Calculated properties

## Cs2SnH6 in Fm-3m
r²SCAN results
crystal density: 3.626 g/cm^3
average nearest-neighbor distance: 2.162 Å
a-axis length: 8.944 Å
⟨dNN⟩ (Cs site, 12-fold coordination): 3.183 Å

## triclinic ordered Sr2.5Ca1.5RuN4 in P1
MS0 results
remark: doubtful: the gap is so narrow that the bands may be inverted
conduction-band effective mass: 0.99 mₑ

## tetragonal Pb2CdSnTe4 in P4mm, ε_biax = -0.8% in the (110) plane
HSE06 results
atomic volume: 32.0 Å^3/atom

## B2AsSb in R3m, -3% uniaxial strain along [1-100]
evGW0@r²SCAN results
calculated E_gap: 0.78 eV

## B19 TiAu martensite, ε_biax = +0.5% in the (001) plane
MS-PBEl results
density of electronic states g(E) within roughly 0.2 eV on either side of the Fermi level: 0.788 states/eV per atom
Fermi-surface average of vF: 3.452 10⁵ m/s
spin polarization P close to the Fermi level: 16.06 %
largest on-site spin moment: 0.835 μB
E(ε) − E(0): 0.453 meV per atom
direction-averaged in-plane stress σip (positive for tension): 1.047 GPa
measured: unstrained TiAu (orthorhombic Pmma): ordered moment = 0.15 μB (for Ti, neutron diffraction)

## monoclinic ordered Sc0.75Ga0.25N in C2/m, same cell size and shape as Sc3InN4
HSE06 results
calculated E_gap: 1.71 eV

## monoclinic ordered In0.5Al0.25Ga0.25S0.5Te0.25Se0.25 in Pm
PBEsol results
conduction-band effective mass: 0.31 mₑ

## trigonal In4N3Sb in P3m1, same cell size and shape as In4N3As
r²SCAN results
remark: without LO-TO splitting
highest phonon wavenumber at q = 0 (without LO–TO splitting): 541 1/cm

## hexagonal LuSc3N4 in P-6m2
B3PW91 results
calculated E_gap: 1.82 eV

## MoB2 in Pmmn
PBEsol results
density of electronic states g(E) within roughly 0.2 eV on either side of the Fermi level: 0.196 states/eV per atom
Voigt–Reuss–Hill shear modulus: 219.4 GPa
Young's modulus (Voigt–Reuss–Hill average): 529.0 GPa
Poisson's ratio (Hill): 0.205
aggregate compressional wave velocity VP: 9.242 km/s
transverse acoustic velocity vT in polycrystalline form: 5.627 km/s
measured: MoB2 (phase not stated): Young's modulus = 569 GPa

## KAgRbIrH6 in F-43m
B1WC results
calculated smallest valence-to-conduction band gap at the same k-point: 4.026 eV

## trigonal H2Sb2ZrO6 in P-3m1
OFR2 results
remark: doubtful: it includes the strain energy of another functional's geometry
heat of formation: -1.37 eV/atom

## tetragonal ordered CsBa0.5Sr0.5Bi in P-4m2
HSE06 results
calculated E_gap: 1.12 eV

## tetragonal BaMn2Sb2 in I4/mmm, under uniaxial strain of +2% in the [100] direction
LDA results
remark: not the ground state
calculated E_gap: 0.00 eV
measured: unstrained BaMn2Sb2 (tetragonal ThCr2Si2-type, I4/mmm): band gap = 0.41 eV (four-probe electrical resistivity)

## tetragonal MoFe3Si2 in P4/mmm
MACE-MPA-0 (machine-learned potential) results
remark: without LO-TO splitting
highest phonon wavenumber at q = 0 (without LO–TO splitting): 319 1/cm

## PdNi2In in P4/mmm
r²SCAN results
magnetic moment: 0.21 μB/atom

## cubic ordered TaW0.5Mo0.5 in F-43m
TM results
atomic volume: 16.6 Å^3/atom

## tetragonal Y4CuZn in P4/mmm
HSE06 results
heat of formation: -0.21 eV/atom

## CaMgPO4F in C2/c, +2.25% shear strain between [100] and [010]
SCAN+rVV10 results
calculated E_gap: 6.46 eV

## tetragonal AlSc4Zr in P4/mmm
PBEsol results
density of electronic states g(E) within roughly 0.2 eV on either side of the Fermi level: 1.163 states/eV per atom
Voigt–Reuss–Hill shear modulus: 39.12 GPa
Young's modulus (Voigt–Reuss–Hill average): 98.63 GPa
C11: 121.7 GPa
C12: 22.71 GPa
C13: 59.59 GPa

## hexagonal HfPt2Ga in P63/mmc
PBEsol results
atomic volume: 16.8 Å^3/atom

## tetragonal V3S2 in I4/mmm
r²SCAN+D3(BJ) results
minimum optical phonon frequency ω_min at the Γ point (imaginary modes negative): 85.21 1/cm

## BiSbTe2Br2 in Pm
vdW-DF3-opt2 results
conduction-band effective mass: 0.18 mₑ

## SrZnO2 in Pnma, at 8 GPa
PET-MAD-S 1.6+D3(BJ) (machine-learned potential) results
atomic volume: 12.3 Å^3/atom
measured: SrZnO2 (Pnma) at ambient pressure: volume = 13.90 Å³/atom (diffraction)